First-principles data

| formula | symmetry | system | lab value | method | remark | result |
|---|---|---|---|---|---|---|
| Sc2CuSe | Cmcm | (0 0 1) facet, t_film = 11.6 Å | - | r²SCAN | - | calculated energy gap 0.00 eV |
| β-TaNO | - | Ga_{Ta} defect, 1 of 8 replaced | - | r²SCAN | - | net spin magnetization integrated over the cell 2 μ_B; maximum site-projected spin moment 0.568 μ_B |
| HfZr3N | Pm-3m | - | - | GGA-PBEsol | - | density of states within about 0.4 eV of the Fermi energy 0.832 states/eV per atom |
| PtNi3 | I4/mmm | (1 0 0) facet, t_film = 5.4 Å | - | GGA-PBEsol | - | magnetization M 0.67 Bohr magnetons per atom |
| MgCd3SeTe3 | P3m1 | Te_{Cd}⁰ defect (next to 1 Se and 3 Te), 32-atom supercell, elemental reference states | - | GGA-PBEsol | - | E_form 2.26 eV |
| iron trigallide (FeGa3) | P4_2/mnm | Mn_{Ga} defect (3-fold site), 1 of 24 replaced | - | DFT-LDA | doubtful: it includes the strain energy of another functional's geometry | substitution energy 2.37 eV |
| WRhPtNi | I-4m2 | (1 0 0) facet, t_film = 7.6 Å | - | HSE | - | calculated energy gap 0.00 eV |
| Zr3Ti4As4 | Immm | - | - | HSE | - | density of states within about 0.4 eV of the Fermi energy 0.431 states/eV per atom |
| cubic Laves phase NbCr2 | - | Ta_{Cr} defect, 1 of 16 replaced | - | vdW-DF2 | - | substitution energy 0.35 eV |
| Mg3ZnAl | C2/m | (0 0 1) facet, t_film = 8.3 Å | - | PET-OMat-S (machine-learned potential) | - | E_surf 0.74 J/m² |
| PdAgBr6 | C2/m | - | - | r2SCAN+D3(BJ) | - | density of states within about 0.4 eV of the Fermi energy 0.403 states/eV per atom |
| iridium diboride (IrB2) | Pmmn | (1 0 0) facet, t_film = 7.8 Å | - | rVV10 | - | density of states within about 0.2 eV of the Fermi energy 0.244 states/eV per atom |
| Sn2TiO4 | P4_2/mbc | Ga_{Sn} defect, 1 of 8 replaced | Sn2TiO4 (P42/mbc): optical gap = 1.5 eV (roughly, the onset of the photovoltage, at an unstated temperature, by surface photovoltage spectroscopy, on a powder) | HSE | - | calculated max. energy gap near EF 1.252 eV; calculated energy separation between the highest filled and lowest empty states 1.252 eV; net spin magnetization integrated over the cell 1 μ_B; maximum site-projected spin moment 0.148 μ_B |
| GeBi4Se7 | P-3m1 | Pb_{Bi} defect (site 2 of 2), 1 of 12 replaced | - | PET-OMat-S (machine-learned potential) | doubtful: it includes the strain energy of another functional's geometry | substitution energy 0.13 eV |
| Cs2BaCd2O4 | C2/m | - | - | GGA-PBEsol | - | electron effective mass 0.38 m_e |
| TaCr2 | Fd-3m | Sc_{Ta} defect, 1 of 8 replaced | - | DFT-LDA | - | density of states within about 0.4 eV of the Fermi energy 0.937 states/eV per atom |
| Mg3ZnO4 | P-43m | N_{O} defect, 1 of 16 replaced | - | r2SCAN+D3(BJ) | - | net spin magnetization integrated over the cell 1 μ_B; maximum site-projected spin moment 0.526 μ_B |
| Hf3Zr3VBi2 | P31m | neutral V interstitial, 27-atom cell, from the pure elements | - | HSE | doubtful: it includes the strain energy of another functional's geometry | E_form 2.62 eV |
| Ag3SiTe4 | I-42m | Br_{Te} defect, 1 of 16 replaced | - | HSE | doubtful: it includes the strain energy of another functional's geometry | substitution energy -1.00 eV |
| BaSrCaFeO6 | F-43m | Mg_{Ca} defect, 1 of 4 replaced | - | PBEsol+DMFT | - | largest long-lived d-shell local moment in the paramagnetic state 2.683 μ_B; largest instantaneous d-electron local moment 2.989 μ_B |
| MoRh6Ga | P4/mmm | - | - | r²SCAN | - | compression modulus 265 GPa |
| WZ aluminum arsenide | - | V_{As}⁰ defect, simulation box of 48 atoms | - | GGA-PBEsol | doubtful: the moment doesn't fit the electron count, so bands are partly filled on this k-mesh | net spin magnetization integrated over the cell 0.750 μ_B; maximum site-projected spin moment 0.097 μ_B |
| keithconnite (Pd20Te7) | - | Bi_{Pd} defect (site 3 of 4), 1 of 20 replaced | - | PET-MAD-S 1.6 (machine-learned potential) | - | substitution energy 1.07 eV |
| Al6AsSb5 | Cm | V_{Al}⁰ defect (site 1 of 6), simulation box of 48 atoms | - | r²SCAN | - | calculated max. energy gap near EF 0.960 eV; calculated energy separation between the highest filled and lowest empty states 0.000 eV |